| crystal | symmetry | case | experimental value | method | remark | result |
|---|---|---|---|---|---|---|
| ordered Cd0.5Mg0.5Al2O4 | No. 216 | - | - | SevenNet-l3i5 (machine-learned potential) | - | lowest optical phonon frequency at Γ (imaginary shown as negative) 156.7 cm^-1 |
| Hg4SeTe3 | P3m1 | - | - | PBE | - | lowest optical phonon frequency at Γ (imaginary shown as negative) 17.03 cm^-1 |
| Na2O | No. 224 | - | - | LDA+U | - | lowest optical phonon frequency at Γ (imaginary shown as negative) -47.39 cm^-1 |
| C | - | sheet | - | GFN1-xTB (tight binding) | - | lowest optical phonon frequency at Γ (imaginary shown as negative) 767.5 cm^-1 |
| Na3PS2Se2 | No. 42 | - | - | PBE | - | lowest optical phonon frequency at Γ (imaginary shown as negative) 64.15 cm^-1; ε∞ (isotropic average) 4.585 |
| LiMg2Cd3O8 | No. 160 | - | - | SevenNet-0 (machine-learned potential) | - | lowest optical phonon frequency at Γ (imaginary shown as negative) 45.99 cm^-1 |
| SnPtTe4 | No. 164 | - | - | rVV10 | - | lowest optical phonon frequency at Γ (imaginary shown as negative) 30.80 cm^-1 |
| ZnO | - | uniaxial [1-100] strain of +1% | - | SevenNet-l3i5 (machine-learned potential) | - | lowest optical phonon frequency at Γ (imaginary shown as negative) 91.04 cm^-1 |
| WPt | No. 51 | - | - | PBE | - | lowest optical phonon frequency at Γ (imaginary shown as negative) 85.59 cm^-1 |
| Al2Cu | No. 164 | - | - | EAM (force field) | doubtful: it relaxed to a cell whose proportions differ from the given one's by over 8% | lowest optical phonon frequency at Γ (imaginary shown as negative) 104.1 cm^-1 |
| CaF2 | No. 58 | - | CaF2 (fluorite, Fm-3m): electronic permittivity 2.05 (300 K, FT-IR reflectivity and transmittance with Lorentz fit), refractive index 1.43 (at 1000 nm) | PBEsol | - | lowest optical phonon frequency at Γ (imaginary shown as negative) 50.15 cm^-1; ε∞ (isotropic average) 2.132; n∞ (orientational average) 1.460 |
| ε-FeSi | No. 198 | pressurized to 2 GPa | - | LDA | - | lowest optical phonon frequency at Γ (imaginary shown as negative) 216.6 cm^-1 |
| CdI2-type HfSe2 | - | (0001) in-plane biaxial strain of +1.5%, no out-of-plane cell relaxation | - | LDA | - | lowest optical phonon frequency at Γ (imaginary shown as negative) 97.23 cm^-1 |
| FePtNi2 | No. 25 | - | - | MACE-MPA-0 (machine-learned potential) | - | lowest optical phonon frequency at Γ (imaginary shown as negative) 96.96 cm^-1 |
| ordered In0.5Ga0.5P | No. 156 | ε_biax = +0.8% in the (0001) plane | - | PBEsol | doubtful: the pseudopotential, basis or grid may have caused an error | lowest optical phonon frequency at Γ (imaginary shown as negative) 60.32 cm^-1 |
| TlSrHg2 | No. 225 | in the NaSrHg2 lattice | - | PET-OMAD-S (machine-learned potential) | - | lowest optical phonon frequency at Γ (imaginary shown as negative) 55.39 cm^-1 |
| MnFe2 | P-3m1 | -4.5% biaxial strain in the (0001) plane | - | PBE | doubtful: the cell isn't fully relaxed | lowest optical phonon frequency at Γ (imaginary shown as negative) 160.0 cm^-1 |
| ordered Ga0.5Al0.5Bi | No. 115 | sheared by +1.5% between the [100] and [001] axes | - | PBE | - | lowest optical phonon frequency at Γ (imaginary shown as negative) 35.05 cm^-1 |
| ordered In0.2Ga0.8As | No. 160 | - | - | PBE | - | lowest optical phonon frequency at Γ (imaginary shown as negative) 36.53 cm^-1 |
| ordered K0.5Li0.5Te | No. 194 | pressurized to 6 GPa | - | AM05 | - | lowest optical phonon frequency at Γ (imaginary shown as negative) -29.85 cm^-1 |
| ordered In0.5Ga0.5Se0.25Te0.75 | No. 42 | - | - | PBE | - | lowest optical phonon frequency at Γ (imaginary shown as negative) -39.20 cm^-1 |
| Na2FBr | No. 166 | - | - | PBEsol | - | lowest optical phonon frequency at Γ (imaginary shown as negative) 95.06 cm^-1; ε∞ (isotropic average) 2.586 |
| HgZnSeTe | R3m | - | - | RPBE | - | lowest optical phonon frequency at Γ (imaginary shown as negative) 18.63 cm^-1 |
| MoSiC2 | No. 156 | - | - | PET-MAD-S 1.6 (machine-learned potential) | - | lowest optical phonon frequency at Γ (imaginary shown as negative) 163.1 cm^-1 |
| ordered Ge0.125Si0.875 | No. 38 | uniaxial [001] strain of +1% | - | Tersoff (force field) | - | lowest optical phonon frequency at Γ (imaginary shown as negative) 136.8 cm^-1 |
| Ru7Cu | P4/mmm | - | - | PET-OMat-S (machine-learned potential) | - | lowest optical phonon frequency at Γ (imaginary shown as negative) -210.6 cm^-1 |
| CsLaS2 | No. 166 | ε_biax = +1% in the (0001) plane | - | PBE | - | lowest optical phonon frequency at Γ (imaginary shown as negative) 53.92 cm^-1 |
| Sc5NiN6 | No. 164 | - | - | PET-OMat-S (machine-learned potential) | - | lowest optical phonon frequency at Γ (imaginary shown as negative) 34.14 cm^-1 |
| LiNbO3 | No. 160 | - | - | PBEsol | - | lowest optical phonon frequency at Γ (imaginary shown as negative) 142.0 cm^-1 |
| TaS2 | - | sheet | - | PBE | - | lowest optical phonon frequency at Γ (imaginary shown as negative) 214.0 cm^-1 |
| Ti4Cu5Ni | No. 123 | - | - | MACE-MPA-0 (machine-learned potential) | - | lowest optical phonon frequency at Γ (imaginary shown as negative) 73.10 cm^-1 |
| ordered Mg0.5Cd0.5Se0.25Te0.75 | No. 38 | - | - | PBE | - | lowest optical phonon frequency at Γ (imaginary shown as negative) 30.29 cm^-1 |